DFT results

Formula & Space group & Case & Method & Remark & Result & expt. \\
\hline
BSc3Sn & Pm-3m, cubic & +1% uniaxial strain along [111] & DFT-PBEsol & - & strain energy per atom 0.846 meV/atom; uniaxial stress (+ tensile, − compressive) 1.486 GPa & - \\
dicobalt arsenide (Co2As) & P4/nmm, tetragonal & - & DFT (LDA) & - & magnetic moment 0.27 μB per atom & - \\
Ba2O8Si2Ti & P4bm, tetragonal & -2.25% biaxial strain in the (100) plane & PET-MAD-S 1.6 (machine-learned potential) & - & atomic volume 14.3 A^3/atom & unstrained Ba2O8Si2Ti (P4bm): volume 14.54 Å³/atom (diffraction) \\
Fe7PdPt8 & Cmmm, orthorhombic & - & SevenNet-0 (machine-learned potential) & without LO-TO splitting & highest Γ-point phonon frequency 186 cm⁻¹ & - \\
ordered Sn0.5Ge0.5O & R-3m, rhombohedral & - & DFT-PBE & - & enthalpy of formation -0.70 eV per atom & - \\
B2NP & R3m, rhombohedral & - & GFN1-xTB (tight binding) & without LO-TO splitting & highest Γ-point phonon frequency 953 cm⁻¹ & - \\
sodium peroxide (NaO) & P6_3/mmc, hexagonal & - & PBEsol+D3(BJ) & doubtful & N(E) within ~0.4 eV of E_F 1.730 states/eV per atom & - \\
rock-salt aluminum arsenide & Fm-3m, cubic & - & PBEsol+D3(BJ) & - & atomic volume 17.5 A^3/atom & AlAs (F-43m): volume 22.67 Å³/atom (diffraction) \\
CoCu2In & P4/mmm & - & DFT-PBE & - & crystal density 9.109 g/cc; avg. NN distance r_NN 2.634 Å; cell parameter a 3.725 Å; lattice parameter c 3.954 Å; mean distance d_avg of the 14 nearest atoms from the In site 2.836 Å & - \\
AgSc & P4/nmm, tetragonal & - & DFT-PBEsol & without LO-TO splitting & highest Γ-point phonon frequency 210 cm⁻¹ & - \\
Co3Rh & P-6m2, hexagonal & - & DFT-PBEsol & - & N(E) within ~0.2 eV of E_F 1.059 states/eV per atom; Fermi-surface average of v_F 3.147 10⁵ m/s; electron spin polarization in an energy window around E_F -38.76 %; largest local magnetic moment (spin contribution) 1.823 μB & - \\
Cu2NiSn & Amm2, orthorhombic & - & DFT (r2SCAN) & - & atomic volume 13.5 A^3/atom & Cu2NiSn (Fm-3m): volume 13.26 Å³/atom (diffraction) \\
AsBInP & Pmm2, orthorhombic & - & DFT-PBE & doubtful & N(E) within ~0.2 eV of E_F 0.082 states/eV per atom & - \\
ordered CrP0.5As0.5 & P-6m2, hexagonal & at 4.5 GPa & DFT-PBE & - & N(E) within ~0.2 eV of E_F 0.702 states/eV per atom; electron spin polarization in an energy window around E_F 19.26 %; largest local magnetic moment (spin contribution) 2.062 μB & - \\
K2O6TaV & P4/mmm, tetragonal & - & DFT-PBEsol & - & atomic volume 11.9 A^3/atom & - \\
Co2GePt2V & P-6m2, hexagonal & - & DFT-PBE & doubtful & N(E) within ~0.2 eV of E_F 0.773 states/eV per atom; electron spin polarization in an energy window around E_F 3.69 %; largest local magnetic moment (spin contribution) 1.308 μB & - \\
MoN2V & P-6m2, hexagonal & - & TPSS & - & N(E) within ~0.2 eV of E_F 0.489 states/eV per atom; Fermi-surface average of v_F 4.162 10⁵ m/s & - \\
Sn2Si3 & Cm & -1% biaxial strain in the (001) plane & DFT-PBEsol & - & cell parameter a 21.30 Å; cell parameter along the b axis 4.112 Å; lattice parameter c 5.926 Å; crystal density 4.273 g/cc; avg. NN distance r_NN 2.454 Å; shortest Sn–X distance (X in the first shell) 2.563 Å & - \\
3R-tungsten disulphide & R3m, rhombohedral & - & GFN1-xTB (tight binding) & - & atomic volume 16.9 A^3/atom & volume 17.74 Å³/atom (diffraction) \\
Cs2LiMnC6N6 & Fm-3m & -3% uniaxial strain along [110], other dimensions held & DFT-PBE & doubtful & N(E) within ~0.4 eV of E_F 0.231 states/eV per atom; electron spin polarization in an energy window around E_F -100 % & - \\
Cu3Ag3Sn2 & P4mm & at 5 GPa & DFT-PBE & - & volume change -5.034 % & - \\
Ge2PbSi & P-4m2, tetragonal & - & WC & - & N(E) within ~0.2 eV of E_F 0.100 states/eV per atom & - \\
Be3O4Zn & Pm, monoclinic & - & DFT-PBEsol & - & wavenumber of the lowest-lying optical phonon at the Brillouin zone centre (negative if imaginary) 159.2 cm⁻¹; average high-frequency dielectric constant 3.473; n_avg (long-wavelength limit, mean over directions) 1.863 & - \\
GaGe2ScTe5 & P3m1, trigonal & on the lattice of ScGe2SbTe5 & DFT (LDA) & - & N(E) within ~0.2 eV of E_F 0.372 states/eV per atom & - \\
W4S7Se & Pm & -1% uniaxial strain along [010] & PBE+D3(BJ) & - & direction-averaged hole mass m_h (harmonic mean) 0.674 m₀; strain energy per atom 1.426 meV/atom; uniaxial stress (+ tensile, − compressive) -2.453 GPa & - \\
ordered LiTa0.5Nb0.5O3 & Amm2, orthorhombic & - & r²SCAN0 & - & computed E_g^dir 6.109 eV & - \\
cubic SrSnO3 & Pm-3m & - & DFT-PBEsol & - & crystal density 6.311 g/cc; avg. NN distance r_NN 2.198 Å; cell parameter a 4.060 Å; mean distance d_avg of the 6 nearest atoms from the Sn site 2.030 Å & SrSnO3 (perovskite, Pnma): density 6.434 g/cm³ (from unit-cell volume) \\
TaVSi4 & P2 & +3% biaxial strain in the (001) plane & DFT (LDA) & - & atomic volume 13.8 A^3/atom & - \\
CoFeNi6 & Cmmm, orthorhombic & - & MEAM (force field) & - & bulk modulus B_0 190 GPa & - \\
O6Pb2SnZr & P4/mmm, tetragonal & - & DFT (LDA) & - & enthalpy of formation -2.23 eV per atom & - \\
ReSe4Sn & P2/m, monoclinic & - & MACE-MPA-0 (machine-learned potential) & doubtful: it includes the strain energy of another functional's geometry & enthalpy of formation -0.17 eV per atom & - \\
α-quartz SiO2 & P3221 & -0.5% biaxial strain in the (0001) plane & DFT-PBE & - & computed E_g^dir 6.400 eV & unstrained SiO2 (P42/mnm): optical gap 8.75 eV (single crystal, 290 K, optical absorption threshold) \\